Na4Mn3Sb2O10 in P-1 was studied in HSE06, on the structure from r2SCAN+U, where its electronic permittivity equals 3.38. Within TASK, CaNb2O4 in Pbcm is found to have a theoretical excess of the least direct gap over the band gap in TASK of 0.00 eV. GdCu4Ga in Cmmm was studied in DFT-r2SCAN, where its density equals 8.79 g/cm³, its energy above competing phases equals -10 meV/atom, its cohesive energy equals 4.04 eV/atom and its states at Fermi level equals 0.43 per eV per atom. Within Boltzmann equation in r2SCAN, Ca3SiO5 in P6_3mc is found to have a share of the lattice thermal conductivity that is tunnelling between modes at 300 K by the Boltzmann equation in r2SCAN of 11.49 %, a ratio of the lattice thermal conductivity in r2SCAN at 300 K in the best direction to that in the worst of 1.01, a lattice thermal conductivity in r2SCAN at 300 K in the worst direction of 3.54 W/(m K), a mean width of the phonons, as a share of their frequency, in r2SCAN at 300 K of 2.5 % and a mean lattice thermal conductivity at 300 K by the Boltzmann equation in r2SCAN of 3.55 W/(m K). the Sr2SnO4 (001) surface in P4_2/ncm was studied in DFT-r2SCAN, where its ionization energy equals 4.41 eV. Gd4O4Se3 in Amm2 was studied in r2SCAN+rVV10, where its bulk modulus equals 96 GPa. Within DFT-HSE06, ZnInPS in R3m is found to have a volume of 23.1 Å³ per atom. Within DFT-r2SCAN, the Zr2Se3 (02-21) surface in R-3 is found to have a surface energy of 0.69 J/m². the hcp Co (10-10) surface was studied in DFT-r2SCAN, where its surface energy equals 2.37 J/m². Experiment gives Co (β (HCP), P63/mmc) a mean surface energy of 2.1 J/m². Within r2SCAN, with independent particles, ordered Ta0.2Nb0.8C in I4/m is found to have a film's extinction coefficient k at 365 nm of 1.57 and a film's refractive index n at 365 nm of 3.36. Within DFT-r2SCAN, wurtzite AlN in P63mc (remark: without LO-TO splitting) is found to have a highest zone-center phonon of 740 cm⁻¹. In the lab, AlN (F-43m) shows a highest zone-centre phonon of 646 cm⁻¹ (film, infrared spectroscopic ellipsometry). Bi3FeO7 in P2_1 was studied in r2SCAN+U, where its theoretical band gap equals 0.81 eV. Y5Bi4Se in R-3m was studied in r2SCAN+rVV10, from the optical spectrum, where its plasma energy of the free electrons equals 2.56 eV. Cu2MgSiTe4 in I-42m was studied in Boltzmann equation in r2SCAN+rVV10, where its share of the lattice thermal conductivity that is tunnelling between modes at 300 K by the Boltzmann equation in r2SCAN equals 1.12 %, its ratio of the best direction's lattice thermal conductivity to the worst's at 300 K by the Boltzmann equation in r2SCAN equals 1.26, its lattice thermal conductivity in r2SCAN with dispersion forces at 300 K in the worst direction equals 5.19 W/(m K), its mean width of the phonons, as a share of their frequency, at 300 K by the Boltzmann equation in r2SCAN equals 1.26 % and its mean lattice thermal conductivity at 300 K by the Boltzmann equation in r2SCAN equals 6.08 W/(m K). Within DFT-r2SCAN, the Ba2Cu3Sn5 (010) surface in Ibam is found to have a work function of 3.78 eV. Within DFT-r2SCAN, Heusler Ni2ZrIn in Fm-3m is found to have a density of 8.72 g/cm³, an energy above competing phases of 1 meV/atom, a cohesive energy of 4.79 eV/atom and a states at Fermi level of 0.80 per eV per atom. Within DFT-r2SCAN, Hf2TiN2 in R3m is found to have a formation energy of -1.60 eV per atom. Within a photodiode's simulation (drift-diffusion, with HSE06's gap and carriers and r2SCAN's spectrum), Sc3GaO6 in R-3 is found to have a bandwidth-efficiency product of 0.00 GHz and a quantum efficiency at 850 nm of 0.00 %. Within G₀W₀@r2SCAN, with spin-orbit coupling where it matters, at 300 K, GaAl2N3 in Cm is found to have a density-of-states mass of the holes by G0W0 of 2.58 mₑ. Within r2SCAN+U, BiMn2O2(PO4) in Pnma is found to have a formation energy of -2.16 eV per atom. NdPtGe in I4_1md was studied in DFT-r2SCAN (remark: 4f moments left out), where its magnetic moment equals 0.00 μB per atom. Zr2MoIn in P4/mmm was studied in DFT-r2SCAN, where its resistivity at 300 K of a square wire 8 nm wide in r2SCAN, with any correction for spin-orbit coupling equals 44.8 μΩ cm, its Drude lifetime of the electrons at 300 K in r2SCAN, with any correction for spin-orbit coupling equals 9.3 fs, its phonon-limited resistivity at 77 K by Ziman's formula in r2SCAN, with any correction for spin-orbit coupling equals 6.05 μΩ cm, its plasma energy in r2SCAN, with any correction for spin-orbit coupling equals 3.89 eV, its rise of the phonon-limited resistivity with temperature at 300 K in r2SCAN, with any correction for spin-orbit coupling equals 0.355 % per K and its ratio of the highest to the lowest resistivity by direction in r2SCAN, with any correction for spin-orbit coupling equals 1.72. Within derived from AMSET without the carriers' screening of phonons (r2SCAN's bands fitted to HSE06's, with spin-orbit coupling), and from the phonons' Boltzmann equation (r2SCAN+rVV10), Sr2PBr in R-3m is found to have a peak figure of merit with holes at 900 K for the lattice scaled from 300 K of 0.551. CsCrV2O7 in P2/c was studied in r2SCAN+U, where its shear modulus equals 42 GPa and its Young's modulus equals 104 GPa.